tetragonal O3PbTi by BEEF-vdW → theoretical smallest valence-to-conduction band separation at the same k-point 3.00 eV
delta-H2Ti (Fm-3m, cubic) by vdW-DF-cx → formation energy -0.53 eV/atom [lab value: formation enthalpy -144.4 kJ/mol, or -0.4987 eV/atom (powder, experimental value quoted from a compilation)]
V-Co compound VCo3 (P63/mmc, hexagonal) by BEEF-vdW → cell volume per atom 11.2 Å³/atom [lab value: VCo3 (P6/mmm): volume 11.21 Å³/atom (diffraction)]
mixed-valence perovskite AuCsI3 by r²SCAN-L → formation energy -0.81 eV/atom
CuGeLa3Se7 (P63, hexagonal) by revTPSS → cell volume per atom 25.5 Å³/atom [lab value: volume 25.46 Å³/atom (diffraction)]
rock-salt CoO by vdW-DF3-opt2 (remark: in its own antiferromagnetic order) → magnetic moment per atom 0.00 μB per atom
melonite (NiTe2) by r²SCANh → magnetic moment per atom 0.12 μB per atom
rock-salt MnS by r²SCAN+D3 (remark: D3 may have made this false) → lattice constant a 5.130 Å [lab value: a = 5.22 Å]
antifluorite Na2O by RPBE → lattice constant a 5.694 Å [lab value: a = 5.55 Å (fluorite, X-ray diffraction)]
type-I clathrate K4Si23 by BLYP → formation energy 0.04 eV/atom
B3CsO5 (P212121, orthorhombic) by r²SCAN+D3 → formation energy -2.61 eV/atom
SSiZr (P4/nmm, tetragonal) by vdW-DF2 (remark: the same as without the splitting, since it is a metal in vdW-DF2) → ω_max(Γ) with LO-TO splitting 319 cm-1